| compound | space group | system | method | remark | result | experiment |
|---|---|---|---|---|---|---|
| Ca2Al3Ga5 | P2 | - | HSE12+SOC | - | calculated energy gap 0.00 eV | - |
| Y3Cr5O12 | Ia-3d | - | HSE06 | - | calculated energy gap 2.31 eV | - |
| Sc2CuGa3 | P3m1 | - | N12 | - | mean atomic volume 16.7 A^3/atom | - |
| double perovskite Sr2YTaO6 | - | - | r2SCAN | doubtful | hole effective mass mh* harmonically averaged over directions 3.522 mₑ | - |
| Ru3Ir2Ni2 | R-3m | - | N12 | - | DOS near EF (about ±0.2 eV) 1.298 states/eV per atom | - |
| Fe3Co2PdNi6 | Pm | - | EAM (force field) | - | mean atomic volume 11.5 A^3/atom | - |
| NaUO4 | R-3m | - | r2SCAN | - | mean atomic volume 13.3 A^3/atom | volume = 13.28 Å³/atom (diffraction) |
| LuPd2Sb | Fm-3m | - | PBEsol+SOC | - | DOS near EF (about ±0.2 eV) 0.282 states/eV per atom; average electron speed at the Fermi level 5.422 10⁵ m/s | - |
| BaLa5Se8 | I-4 | - | PBEsol | - | DOS near EF (about ±0.4 eV) 0.613 states/eV per atom; arithmetic mean of the Voigt and Reuss shear moduli 34.37 GPa; Hill-averaged Young's modulus 88.03 GPa; elastic constant C11 120.9 GPa; elastic constant C12 40.58 GPa; elastic constant C13 38.01 GPa | - |
| Ti3MoPd2 | P-3m1 | under 4 GPa pressure | PBEsol | - | mean atomic volume 14.8 A^3/atom | - |
| Pb2CN2Cl2 | C2/m | - | LDA | - | calculated smallest direct gap 2.153 eV | - |
| MnO | Cm | under 8 GPa pressure | PBEsol+SOC | - | magnetization M 0.00 μB/atom | - |